We ran r²SCAN on Hf6C5 (space group C2/m) and found that its density of states within about 0.4 eV of the Fermi energy is 0.217 states/eV per atom.
When Pb2SSe (space group P3m1) is calculated with GGA-PBEsol, the orientationally averaged effective hole mass (harmonic average) is 0.242 m_0.
When a (010) slab of AlGa2As3 (space group Cmc21) (6.9 Å film) is calculated with GGA-PBEsol, the ionization potential is 5.15 eV.
Experimentally, bulk LaGaO3 (orthorhombic perovskite, Pnma) has a band gap of 4.4 eV. When a (11-20) slab of rhombohedral LaGaO3 (8.4 Å film) is calculated with revPBE+D3(BJ), the theoretical smallest direct gap is 2.658 eV.
We ran r²SCAN on Al replacing Sn in Rh2Sn (space group Pnma) (1 in 8) and found that its density of states within about 0.4 eV of the Fermi energy is 0.668 states/eV per atom.
When neutral Sn on the Ge site (next to 1 Ge and 3 Sn) in ordered Sn0.25Ge0.75 (space group P63mc) (32-atom cell) is calculated with WC, the density of states within about 0.4 eV of the Fermi energy is 0.096 states/eV per atom.
We ran SevenNet-l3i5 (machine-learned potential) on a (0001) slab of Ta2MoCo9 (space group R-3m) (6.1 Å film) and found that its surface energy is 2.29 J m-2.
We ran LDA on an isolated sheet of alpha-V2O5 (1 layer) and found that its electron band mass is 2.31 m_0.
We ran GGA-PBE on CaCu2O3 (space group Pmmn) and found that its atomic volume is 12.7 Å^3/atom.
In experiments on KS (P-62m), the formation enthalpy is -432.2 kJ/mol for K2S2 (298 K). We ran LDA on KS (space group P-62m) and found that its enthalpy of formation is -1.18 eV per atom.
When CrVO4-type FeVO4 is calculated with HSE (remark: not the ground state), the magnetic moment per atom is 0.83 μB per atom.
We ran PET-OMat-S (machine-learned potential) on ordered Si0.5Ge2.5N4 (space group Pm) and found that its mixing energy relative to Si3N4 and Ge3N4 in the P63/m structure is 10.33 meV/atom.
We ran LDA on neutral Sn on the Si site in ordered Sn0.25Si0.75C (space group P-43m) (64-atom cell, from the pure elements) and found that its E_form is 2.36 eV.
We ran GGA-PBEsol on a (100) slab of Co2InSb (space group P21) (14.8 Å film) and found that its surface energy is 1.39 J m-2.
We ran rev-vdW-DF2 on an isolated sheet of α-GeSe (1 layer) and found that its average distance from each atom to its closest neighbor is 2.545 angstrom, its separation of the outermost nuclei along the surface normal is 2.577 angstrom, its cell length a is 3.958 angstrom and its cell parameter along the b axis is 4.260 angstrom.
We ran GGA-PBEsol on the (11-20) surface of Y2CH2 (space group P-3m1) (7.3 Å film) and found that its ionization potential is 2.43 eV.
We ran GGA-PBE on a (001) slab of Ni3Al4 (space group C2/m) (13.7 Å film) and found that its workfunction is 4.39 eV.
We ran GGA-PBEsol on a neutral Ru vacancy (site 3 of 3) in Ru5Pt (space group P-6m2) (under +1.5% of biaxial strain in the (0001) plane, 24-atom cell, Ru-rich) (remark: doubtful: it includes the strain energy of another functional's geometry) and found that its E_form is 3.76 eV.
We ran PET-OMat-S (machine-learned potential) on a (11-20) slab of LiNiSSe (space group P3m1) (3.5 Å film) and found that its surface energy is 0.31 J m-2.
When WZrSi2 (space group Pmc21) is calculated with optB88-vdW, the density of states within about 0.2 eV of the Fermi energy is 0.616 states/eV per atom.
We ran GGA-PBE on a neutral Al monovacancy in In2AlNSb2 (space group P3m1) (24-atom cell) and found that its density of states within about 0.4 eV of the Fermi energy is 0.323 states/eV per atom.
When Zr4CN (space group Cmmm) is calculated with GGA-PBEsol, the density of states within about 0.4 eV of the Fermi energy is 0.598 states/eV per atom.
We ran MACE-MPA-0 (machine-learned potential) on S replacing P in MoP (space group P3m1) (1 in 18) and found that its ΔE_sub is 0.47 eV.
When a (100) slab of AgCuAu2Sn2 (space group Immm) (4.0 Å film) is calculated with PET-OMat-S (machine-learned potential), the surface energy is 0.62 J m-2.
When an isolated sheet of SnPbGe6S3Se5 is calculated with GGA-PBE (remark: doubtful), the electron affinity is 3.63 eV.
We ran revPBE+D3(BJ) on Zn2GeP2Cl2 (space group C2) and found that its atomic volume is 21.6 Å^3/atom.
We ran GGA-PBEsol on the (100) surface of IrPtO4 (space group P-421m) (6.9 Å film) and found that its density of states within about 0.2 eV of the Fermi energy is 0.817 states/eV per atom.
Experiment gives Bi2Te3 (R-3m) a band gap of 0.1 eV (film, 2 layers, Scanning tunnelling spectroscopy). When an isolated sheet of Bi2Te3 (space group R-3m) (3 layers) is calculated with PBE+D3, the theoretical E_gap is 0.46 eV.
When a neutral Cl vacancy in rock-salt NaCl (space group Fm-3m) (32-atom cell, Na-rich) is calculated with AM05 (remark: doubtful: it includes the strain energy of another functional's geometry), the E_form is 0.78 eV.
We ran GGA-PBE on Hf replacing Ti in TiTa2NbC4 (space group R3m) (1 in 4) and found that its cell length a is 3.157 angstrom, its cell length c is 30.95 angstrom, its ⟨d⟩ from the doped site to its 6 NNs is 2.259 angstrom and its ΔV_atom/V_atom is 1.331 %.
We ran GGA-PBEsol on Rh (space group P63/mmc) and found that its density of states within about 0.4 eV of the Fermi energy is 1.435 states/eV per atom.
When ordered InP0.6Sb0.4 (space group R3m) is calculated with GGA-PBEsol, the Voigt–Reuss–Hill shear modulus is 24.60 GPa, the modulus of elasticity (Hill average) is 64.06 GPa, the elastic stiffness constant C11 is 90.27 GPa, the elastic stiffness constant C12 is 38.31 GPa and the elastic stiffness constant C13 is 31.65 GPa.